DFT results

Measurements on NaMnSi2O6 (C2/c) find a volume of 10.60 Å³/atom (diffraction).
Task: estimate the hybrid DFT (HSE06) result for NaMnSi2O6 in C2/c.
Answer: volume 10.7 Å3/atom

In experiments on BiAgSr (P63/mmc), the volume is 29.10 Å³/atom (diffraction).
Q: What does r2SCAN+rVV10 give for hexagonal BiAgSr in P63/mmc?
A: The volume is 29.5 Å3/atom.

Q: What does HSE06+D3 give for TlBiTe2 in R-3m?
A: The volume is 32.9 Å3/atom.

Task: estimate the DFT-PBEsol result for Ti3SnN2 in P63/mmc.
Answer: volume 12.4 Å3/atom

Task: estimate the DFT (r2SCAN) result for HoHg3 in P63/mmc.
Answer: volume 23.0 Å3/atom

Task: estimate the DFT (r2SCAN) result for B2 ScMg in Pm-3m.
Answer: volume 23.2 Å3/atom

Task: estimate the DFT (r2SCAN) result for tetragonal HfSiAs in P4/nmm.
Answer: volume 17.6 Å3/atom

Q: What does r2SCAN+U+rVV10 give for orthorhombic VSnO4 in Cmmm?
A: The volume is 10.9 Å3/atom.